Computed values

Compound	Space group	System	experimental value	Theory	Remark	Atomic volume [Å³/atom]
TiB	Pnma	-	volume = 10.67 Å³/atom (diffraction)	r²SCAN+SOC	-	10.6
CsAgO	I4/mmm	-	volume = 26.96 Å³/atom (diffraction)	BEEF-vdW	-	29.4
La3CuN3	P4/mmm, No. 123	-	-	PBEsol	-	17.2
Ag3AsSe4	P-43m	-	-	LDA	-	24.4
Co2CuPtPd2Si6	Pm, No. 6	-	-	PBEsol	doubtful: the cells may differ in a second way, such as a distortion that only some of them made, so their differences needn't come from the stated change	14.1
NaIn2Br3	C2/c, No. 15	C2 ordering, 56% unlike pairs	-	SevenNet-l3i5 (machine-learned potential)	-	35.3
TaPdCuIn	F-43m, No. 216	-	-	MS-PBEl	-	16.0
KNdO2	R-3m	+1.5% biaxial strain in the (10-10) plane	-	PBEsol	-	17.3
ordered In0.5Sc0.5N	Pmc21, No. 26	-	-	PBEsol	-	14.8
Al6AsN5	P31m	-	-	LDA	-	11.7
PrNi5	P6/mmm, No. 191	biaxial ε_∥ = +1.6%, (0001) plane	unstrained PrNi5 (P6/mmm): volume = 14.12 Å³/atom (diffraction)	PBEsol	-	13.3
ordered SnS0.25Te0.75	R3m, No. 160	-	-	r2SCAN	-	32.0
ScB6As7	R3, No. 146	-	-	PET-OMat-S (machine-learned potential)	-	15.8
TiSTe	P2/m, No. 10	-	-	r²SCAN+rVV10	-	23.4
Pd5Ag	C2/m, No. 12	-	-	optB88-vdW	-	15.8
CdIn2SiO6	R3, No. 146	-	-	MACE-MPA-0 (machine-learned potential)	-	11.5
Ca3Mn2CoRu3P6	F222, No. 22	-	-	MACE-MPA-0 (machine-learned potential)	-	15.5
ScP	P63/mmc, No. 194	-	ScP (Fm-3m): volume = 18.74 Å³/atom (diffraction)	PBEsol	-	18.7
ordered Hf0.5Zr0.5SiO4	P-42m, No. 111	-	-	PBEsol	-	9.9
Cs2AgBiCl6 double perovskite	Fm-3m, No. 225	biaxial ε_∥ = -2.25%, (001) plane	unstrained Cs2AgBiCl6 (Fm-3m): volume = 31.43 Å³/atom (293 K, diffraction)	HSE06	-	31.6
PrScSb	I4/mmm, No. 139	-	-	PBEsol	doubtful	26.6
BaSbAs	P21/m, No. 11	-	-	MACE-MPA-0 (machine-learned potential)	-	33.3
CsGeBiI6	P-31m, No. 162	-	-	MACE-MPA-0 (machine-learned potential)	-	51.1
Li4UO5	I4/m, No. 87	biaxial ε_∥ = +1.5%, (001) plane	-	N12	-	10.0
KLa2MnO5	Immm, No. 71	ferromagnetic alignment	-	r2SCAN	-	15.3
CuAu-I ordered In0.5Ga0.5As	-	-	-	PBEsol	-	25.4
Ga3AlBP5	R3m, No. 160	-	-	r²SCAN+SOC	-	18.6
TiNb11	Immm	-	-	r2SCAN	-	17.9
Hf5Ag3	P4/mmm	-	-	BEEF-vdW	-	20.7
RuCu3Ga5	I-4m2, No. 119	-	-	LDA	-	15.0
Ga2Al4N3As3	Cm, No. 8	-	-	PBEsol	-	16.0
Pt8Li	I4/mmm, No. 139	-	-	GFN1-xTB (tight binding)	-	15.6